How well do first-principles methods describe Ba3CdTa2O9 (P-3m1)?

Lattice constant c. In the lab it is 7.242 Å (powder XRD) and 7.21 Å (powder XRD). Calculations give 7.268 Å with DFT-HSE06 and 7.358 Å with DFT-PBE.

Lattice constant a. Experiment gives 5.88 Å (powder XRD) and 5.871 Å (powder XRD). Calculations give 5.879 Å with DFT-HSE06 and 5.95 Å with DFT-PBE.